Calculated properties

Compound  Symmetry  System  Theory  Remark  Result  experiment
zinc-blende ZnS  F-43m  -1% biaxial strain in the (111) plane  WC  -  E(ε) − E(0) 1.604 meV atom⁻¹; mean in-plane stress σ$_∥$ (positive = tensile) -1.387 GPa  -
RbNiBiF$_6$  Imma, orthorhombic  -  r2SCAN  -  magnetic moment per atom 0.00 μ_B/atom  -
SrCuNiAs2  I-4m2  +3% uniaxial strain along [100]  PBEsol  -  average volume per atom 17.8 Å³/atom  -
KBiTi$_2$O$_6$  Fm$\bar{3}$m, cubic  at 2 GPa  HSE06+D3(BJ)-ATM  -  theoretical band-gap energy 2.90 eV  K0.5Bi0.5TiO3 (alloy, P4mm) at ambient pressure: optical gap = 3.01 eV (ceramic, direct, UV-visible)
ordered Ge$_{2.5}$Si$_{0.5}$N$_4$  R$\bar{3}$m, rhombohedral  +0.75% biaxial strain in the (11-20) plane  PET-MAD-S 1.6+D3(BJ) (machine-learned potential)  -  E(ε) − E(0) 1.987 meV atom⁻¹; mean in-plane stress σ$_∥$ (positive = tensile) 4.394 GPa  -
Sn$_2$CSi  P2$_1$/m, monoclinic  -  PBEsol  -  softest optical mode frequency at q = 0 (negative if unstable) 53.88 1/cm  -
anatase (TiO$_2$)  -  at 4 GPa  PBEsol  -  a-axis length 3.762 angstrom; c 9.412 angstrom; density 3.982 g/cm³; avg. NN distance r$_{NN}$ 1.919 angstrom; smallest first-neighbour distance of titanium 1.919 angstrom; distance from titanium to the furthest atom in its first coordination sphere 1.972 angstrom  TiO2 (anatase, I41/amd) at ambient pressure: a = 3.78, c = 9.49 Å, density = 3.9 g/cm³
ZrSe2  P21/c  -  rVV10  -  bulk modulus K 51 GPa  -
hexagonal perovskite RbNiCl$_3$  -  -3% biaxial strain in the (0001) plane  PET-OMat-S (machine-learned potential)  -  E(ε) − E(0) 6.240 meV atom⁻¹; mean in-plane stress σ$_∥$ (positive = tensile) -1.425 GPa  -
LuAl$_3$O$_6$  R3, rhombohedral  -  PBE  -  hole effective mass (harmonic mean over directions) 2.407 m_e  -
Si$_2$GeO$_6$  C222, orthorhombic  +2% biaxial strain in the (010) plane, other dimensions held  PBEsol  -  theoretical band-gap energy 4.36 eV  -
Ta$_2$W  Fmmm, orthorhombic  -0.75% uniaxial strain along [100]  PBEsol  -  distance from tungsten to the furthest atom in its first coordination sphere 2.812 angstrom; mean ε$_{trans}$ 0.285 %  -
HfMoO$_5$  C2/m, monoclinic  -2.4% uniaxial strain along [100], other dimensions held  PBE  -  E(ε) − E(0) 6.300 meV atom⁻¹; tension-positive uniaxial stress -5.688 GPa  -
ZnSe  P6$_3$mc, hexagonal  on the lattice of MnSe  PBE  -  bulk modulus K 34 GPa  unstrained ZnSe (F-43m): bulk modulus = 62.4 GPa
HfSTe  R3m  -  PBE+D3(BJ)  -  stiffness matrix element C13 11.87 GPa; stiffness matrix element C33 39.25 GPa; stiffness matrix element C44 6.89 GPa; polycrystalline Poisson's ratio ν (Hill average) 0.336  -
Sr2AsF  P4/mmm  -  LDA  doubtful  stiffness matrix element C44 21.54 GPa; polycrystalline Poisson's ratio ν (Hill average) 0.235; longitudinal sound velocity v$_l$ (polycrystalline) 4.665 km s⁻¹; isotropic aggregate V$_S$ 2.746 km s⁻¹; Debye temperature Θ$_D$ from the average sound velocity 311.1 K  -
CuAu  P4/mmm, tetragonal  on the lattice of CuIn  PBEsol  -  N(E) within ~0.2 eV of E$_F$ 0.352 states/eV per atom  -
S  P3$_2$21, trigonal  -  rev-vdW-DF2  -  hole effective mass (harmonic mean over directions) 1.529 m_e  -
ScMn$_6$Sn$_3$Si$_3$  P$\bar{6}$m2, hexagonal  +1.2% biaxial strain in the (0001) plane  PBEsol  -  strain along the (0001) plane normal -0.851 %  -
Ru$_2$Co$_3$Ni$_3$  P$\bar{4}$m2, tetragonal  -  SevenNet-l3i5 (machine-learned potential)  -  bulk modulus K 237 GPa  -
MoSSe  P6$_3$mc, hexagonal  -  GFN1-xTB (tight binding)  doubtful: it relaxed to a cell whose proportions differ from the given one's by over 8%  average volume per atom 18.9 Å³/atom  -
HfSn$_2$S$_6$  -  two-dimensional (2D) nanosheet  PET-OMAD-S (machine-learned potential)  -  ΔE$_f$ -0.79 eV atom⁻¹  -
Pb$_2$SrCaTi$_4$O$_{12}$  I4/mmm, tetragonal  on the lattice of Ba2SrCaTi4O12  PBE0  -  theoretical band-gap energy 4.01 eV  -
alpha-PbF2  Pnma  -  PBE  doubtful  electron band mass 0.94 m_e  -
LaCu$_2$  P6/mmm, hexagonal  -1% biaxial strain in the (11-20) plane  PET-OMat-S (machine-learned potential)  -  E(ε) − E(0) 0.874 meV atom⁻¹; mean in-plane stress σ$_∥$ (positive = tensile) -0.634 GPa  -
AlAs  -  +0.75% biaxial strain in the (001) plane  PBEsol0  -  theoretical lowest direct band-gap energy E$_{dir}$ 3.068 eV  unstrained AlAs (F-43m): smallest direct gap = 3.13 eV (Γ point)
CaNi$_2$O$_4$  I4$_1$/a, tetragonal  +1.2% biaxial strain in the (001) plane  PBEsol  -  magnetic moment per atom 0.29 μ_B/atom  -
HfCl$_4$  P2/c, monoclinic  -  r2SCAN  -  theoretical lowest direct band-gap energy E$_{dir}$ 4.409 eV  -
GaBAs$_2$  R3m, rhombohedral  -1% biaxial strain in the (10-10) plane  PBEsol  -  softest optical mode frequency at q = 0 (negative if unstable) 75.10 1/cm  -
Ni$_2$BiBr  R$\bar{3}$m, rhombohedral  at 2 GPa  LDA+SOC  -  N(E) within ~0.2 eV of E$_F$ 0.721 states/eV per atom; mean carrier speed at the Fermi energy 3.148 10⁵ m/s  -
ordered Hf$_{0.5}$Zr$_{0.5}$S$_2$  P$\bar{4}$m2, tetragonal  -  PBEsol  -  density 5.546 g/cm³; avg. NN distance r$_{NN}$ 2.526 angstrom; a-axis length 4.349 angstrom; c 6.298 angstrom; Zr-site bond length averaged over the 8 nearest neighbours 2.699 angstrom  -
Ga6NP2As3  P3m1  on the lattice of Al6NP2As3  r2SCAN  -  avg. NN distance r$_{NN}$ 2.290 angstrom; mean radius of the first coordination shell around the gallium site 2.340 angstrom  -